Computed values

hybrid DFT (HSE06) run on As2 Na2 O1 Ti2 in I4/mmm, tetragonal finished: m_spin(Ti) = 0.56 Bohr magnetons
revTPSS run on α-pentatantalum trisilicide finished: a = 6.497 Å, length of lattice vector c = 11.815 Å [experimental value: a = 9.82 Å (T1, tetragonal)]
HSEsol run on beryllonite (sodium beryllium phosphate) (remark: of the electrons alone, at long wavelengths) finished: refractive index n = 1.55, birefringence δ = 0.00983 [experimental value: refractive index 1.558 (beryllonite, at 589 nm, single listed index), size of the birefringence 0.009 (beryllonite, single crystal, at 589 nm)]
BEEF-vdW run on cadmium monoantimonide in Pbca, orthorhombic finished: E_form = -0.05 eV/atom [experimental value: formation enthalpy -15.1 kJ/mol (298 K)]
HSE06, corrected for spin-orbit coupling run on Ba4 Na1 O12 Sb3 in Im-3m, cubic finished: E_form = -2.17 eV/atom
optB88-vdW run on orthorhombic diantimony triselenide in Pnma, orthorhombic (remark: without LO-TO splitting) finished: ω_max(Γ) = 211 cm^-1 [experimental value: highest zone-centre phonon 213.3 cm⁻¹ (orthorhombic Pbnm, single crystal, Raman spectroscopy)]
an optimally tuned hybrid run on Cs1 Er1 Te3 Zn1 in Cmcm, orthorhombic, cell and ions relaxed in r2SCAN+rVV10 (remark: 4f levels left out) finished: calculated energy gap = 2.64 eV [experimental value: band gap 2.12 eV (approximate value)]
revPBE+D3 run on Bi2 Cd1 S4 in C2/m, monoclinic finished: E_form = -0.53 eV/atom
DFT (PBEsol) run on Ag1 Rb2 S4 V1 in Fddd, orthorhombic finished: E_form = -0.97 eV/atom
HSEsol run on chromous fluoride in P21/c, monoclinic finished: calculated energy gap = 3.82 eV
r2SCAN+D3 run on villiaumite (sodium fluoride) (remark: without LO-TO splitting) finished: ω_max(Γ) = 275 cm^-1 [experimental value: highest zone-centre phonon 250.5 cm⁻¹]
hybrid DFT (HSE06) run on MnP-type chromium monoarsenide finished: compression modulus = 101 GPa
r2SCAN0 run on orthorhombic zinc monoantimonide in Pbca, orthorhombic, structure relaxed at the r²SCAN level finished: calculated direct gap Eg^dir = 1.68 eV
r2SCAN+D3 run on Ga1 N1 Ti2 in P63/mmc, hexagonal finished: elastic constant C33 = 319 GPa, elastic constant C44 = 136 GPa, elastic constant C66 = 127 GPa
vdW-DF2 run on bcc elemental chromium finished: compression modulus = 165 GPa [experimental value: bulk modulus 160.2 GPa]
r2SCANh run on B2 zirconium cobalt in Pm-3m, cubic finished: atomic volume = 16.9 Å^3/atom [experimental value: volume 16.29 Å³/atom (diffraction)]